When rhombohedral Sr2RuGa (space group #160) ((0001)-plane biaxial strain: -0.75%) is calculated with MS-PBEl, the volume per atom is 33 Å³ per atom. In the lab, unstrained CuAlO2 (R-3m) shows an electronic permittivity of 3.6 (single crystal, along c, refractive index from interference fringes). When delafossite CuAlO2 (space group #166) ((10-10)-plane biaxial strain: +3%) is calculated with PBEsol, the lowest ω_opt(Γ) (< 0 if imaginary) is 153.9 cm⁻¹, the mean clamped-ion dielectric constant is 5.681 and the long-wavelength refractive index n_∞ averaged over polarisation directions is 2.383. When tetragonal ScZrRuCo (space group #99) ((100)-plane biaxial strain: -1.2%) is calculated with optPBE-vdW, the volume per atom is 16 Å³ per atom. We ran r2SCAN+SOC on Sc2Ga3N5 (space group Imm2) and found that its direction-averaged hole mass m_h (harmonic mean) is 1.015 m0. When trigonal SrMg2N2 (space group #164) is calculated with HSE06, the calculated band gap E_g is 2.9 eV. We ran PBEsol on MgTiIrZn (space group F-43m) and found that its formation energy per atom is -0.4 eV per atom. When monoclinic Ga2ZnSnN4 (space group #6) is calculated with PBEsol, the mass density is 6.364 g/cm^3, the average nearest-neighbor distance ⟨d_NN⟩ is 1.961 Å, the lattice constant a is 5.346 Å, the lattice parameter b is 3.278 Å, the lattice constant c is 5.652 Å and the ∠(a, c) of the conventional cell is 90.03 deg. When tetragonal Rh2CuAl (space group #123) (lattice fixed to that of Ni2CuAl) is calculated with LDA, the density of electronic states g(E) within roughly 0.2 eV on either side of the Fermi level is 0.919 states/eV per atom and the ⟨v_F⟩ is 3.593 10⁵ m/s. We ran PET-OMat-S (machine-learned potential) on rhombohedral AuSn2Sb (space group #166) and found that its formation energy per atom is -0.1 eV per atom. We ran PBEsol on BaAgGaGe2 (space group I-4m2) and found that its volume per atom is 22 Å³ per atom. When trigonal RbMoSeO6 (space group #149) (ε_[11-20] = +3%, uniaxial) is calculated with PET-OMat-S (machine-learned potential), the strain energy E_s is 3.486 meV atom⁻¹ and the uniaxial stress (+ tensile, − compressive) is 2.499 GPa. We ran vdW-DF3-opt2 on 1T-PtS2 (shear strain of +3.38% between the [1-100] and [0001] directions) (remark: doubtful: it relaxed to a cell whose proportions differ from the given one's by over 8%) and found that its strain energy E_s is 2.466 meV atom⁻¹ and its shear stress τ is 1.273 GPa. We ran HSE06 on tetragonal NbF4 (space group #139) (ε_[100] = -1%, uniaxial) and found that its density of electronic states g(E) within roughly 0.2 eV on either side of the Fermi level is 0.249 states/eV per atom. We ran LDA on laitakarite (Bi4Se3) (space group R-3m) (+3% biaxial strain in the (0001) plane, other dimensions held) and found that its calculated band gap E_g is 0.0 eV. We ran HSE06 on cubic SrHfIrAl (space group #216) and found that its conduction-band effective mass is 0.72 m0. When LiHfRhSi (space group F-43m) is calculated with vdW-DF3-opt1 (remark: without LO-TO splitting), the ω_max(Γ) is 427 cm⁻¹. We ran rev-vdW-DF2 on tetragonal VPd2Au (space group #123) (remark: without LO-TO splitting) and found that its ω_max(Γ) is 273 cm⁻¹. We ran PBEsol on tetragonal LaMn2AlGaB (space group #99) (remark: without LO-TO splitting) and found that its ω_max(Γ) is 659 cm⁻¹. When ScPO4 (space group P21/c) is calculated with HSE06, the calculated minimum direct energy gap is 5.116 eV. We ran r2SCAN on CaZnSSe (space group P-4m2) and found that its conduction-band effective mass is 0.24 m0. When La2Ni3Ge (space group P-6m2) is calculated with HSE06, the lowest ω_opt(Γ) (< 0 if imaginary) is 71.90 cm⁻¹. We ran HSE06 on Cs2MoBr5 (space group P4/mmm) (remark: not the ground state) and found that its calculated band gap E_g is 1.6 eV. When tetragonal Sr2AgAu4Sb3 (space group #115) is calculated with PBEsol, the volume per atom is 24 Å³ per atom. We ran HSE06+D3(BJ) on trigonal ZrSnS2Te2 (space group #156) (ε_[11-20] = +1.5%, uniaxial) and found that its volume per atom is 25 Å³ per atom. We ran PBEsol on triclinic CuGeF6 (space group #2) and found that its maximum local spin moment is 0.750 μB. We ran DD-r2SCANH+SOC on tetragonal ordered Rb0.5Li0.5Cl (space group #129) (ε_[001] = +0.8%, uniaxial) and found that its calculated minimum direct energy gap is 8.699 eV. We ran r2SCAN+rVV10 on wolframite-type NiWO4 ((100)-plane biaxial strain: +1.5%) (remark: not the ground state) and found that its net magnetization is 0.3 μ_B/atom. We ran r2SCAN+rVV10 on monoclinic TiCr5 (space group #12) and found that its formation energy per atom is 0.2 eV per atom. We ran r2SCAN+rVV10 on rhombohedral Zr2VFe3 (space group #166) (at 16 GPa) (remark: doubtful) and found that its density of electronic states g(E) within roughly 0.2 eV on either side of the Fermi level is 0.716 states/eV per atom, its degree of spin polarisation around E_F is 18.24 % and its maximum local spin moment is 1.948 μB. When rhombohedral In3Al2P4Sb (space group #160) is calculated with PET-OMat-S (machine-learned potential), the bulk modulus B_0 is 58 GPa. When orthorhombic Cd4SSe2Te (space group #25) is calculated with HSE06, the calculated minimum direct energy gap is 1.385 eV. We ran r2SCAN on HgZn3S4 (space group Cm) (at 1 GPa) and found that its volume per atom is 21 Å³ per atom.